DFT results

1. tetragonal W2NbRu2Cu [P4mm]: BEEF-vdW ΔH_f 0.1 eV atom⁻¹
2. hexagonal Ca3NP [P63/mmc]: LDA volume per atom 20 A^3/atom; vs lab value: Ca3NP (Pm-3m): volume = 21.16 Å³/atom (diffraction)
3. RbAlSbH [P3m1]: WC calculated E_g 1.7 eV
4. orthorhombic LaPd4Pt [Cmmm]: PBEsol volume per atom 18 A^3/atom
5. SrRhO6I [P312]: MACE-MPA-0+D3(BJ) (machine-learned potential) bulk modulus B_0 84 GPa
6. tetragonal Ba5Sb2OS [P4/mmm]: r2SCAN frequency of the lowest Γ-point optical mode (negative values denote imaginary frequencies) -73.91 cm⁻¹
7. orthorhombic Nb5Mo [Cmmm], -3.6% uniaxial strain along [010]: HSEsol (remark: doubtful: differences from other cells or methods may come from unequal k-meshes, smearings or other settings) DOS within ~0.2 eV of E_F 0.963 states/eV per atom, energy relative to the unstrained structure 5.730 meV atom⁻¹, uniaxial tensile stress (negative in compression) -1.853 GPa
8. tetragonal Na2HgSe2 [I4/mmm], -1.6% biaxial strain in the (001) plane: PBEsol calculated smallest direct gap 1.317 eV
9. monoclinic Zr4Co4ZnAg [C2/m]: SOGGA ΔH_f -0.3 eV atom⁻¹
10. trigonal SnGe4C [P3m1]: PET-MAD-S 1.6 (machine-learned potential) (remark: without LO-TO splitting) highest optical phonon frequency at Γ 623 cm⁻¹
11. orthorhombic W2Mo [Cmmm]: r2SCAN lattice parameter a 4.469 Å, b 13.41 Å, c lattice constant 3.165 Å, calculated density 16.23 g/cm³, average nearest-neighbor distance ⟨d_NN⟩ 2.737 Å
12. CaMgAgLa [F-43m]: r2SCAN bulk modulus B_0 38 GPa
13. cubic FeSi2 [Fm-3m], +2.4% biaxial strain in the (001) plane: LDA volume per atom 13 A^3/atom; vs lab value: unstrained FeSi2 (P4/mmm): volume = 12.47 Å³/atom (diffraction)
14. tetragonal In2AlNAs2 [I-4m2]: PBEsol G_H 33.99 GPa, E_VRH 89.18 GPa, elastic tensor component C11 135.7 GPa, elastic tensor component C12 41.46 GPa, elastic tensor component C13 63.35 GPa, elastic tensor component C33 104.5 GPa
15. rhombohedral Ba2SrH3O3Br3 [R3], +2% uniaxial strain along [11-20]: PBEsol+D3(BJ) calculated E_g 4.0 eV
16. monoclinic Cu2HgSnS2TeSe [Cm]: PBEsol volume per atom 24 A^3/atom
17. cubic Li2PtH6 [Fm-3m], +1.2% biaxial strain in the (001) plane: r2SCAN (remark: without LO-TO splitting) highest optical phonon frequency at Γ 2208 cm⁻¹
18. orthorhombic Tl3NbO4 [Imm2]: PBEsol (remark: without LO-TO splitting) highest optical phonon frequency at Γ 814 cm⁻¹
19. cubic PdCd [Pm-3m]: PBEsol DOS within ~0.2 eV of E_F 0.400 states/eV per atom
20. tetragonal Zr2Se [P4/nmm]: HSE06 volume per atom 21 A^3/atom; vs lab value: Zr2Se (Pnnm): volume = 19.98 Å³/atom (diffraction)
21. cubic PtAg3 [Pm-3m], +3% uniaxial strain along [111]: r2SCAN lattice parameter a 4.070 Å, calculated density 12.79 g/cm³, average nearest-neighbor distance ⟨d_NN⟩ 2.841 Å, shortest Pt–neighbor distance in the first coordination shell 2.841 Å, distance from platinum to the furthest atom in its first coordination sphere 2.914 Å, average transverse strain -0.843 %
22. inverse perovskite K3AuO: LDA volume per atom 26 A^3/atom; vs lab value: volume = 28.78 Å³/atom (diffraction)
23. rhombohedral Sr2NiAl [R3m]: OFR2 volume per atom 32 A^3/atom
24. NiAs-type MgTe, +3% shear strain between [1-100] and [11-20]: BEEF-vdW energy relative to the unstrained structure 1.550 meV atom⁻¹, shear stress σ_s 0.612 GPa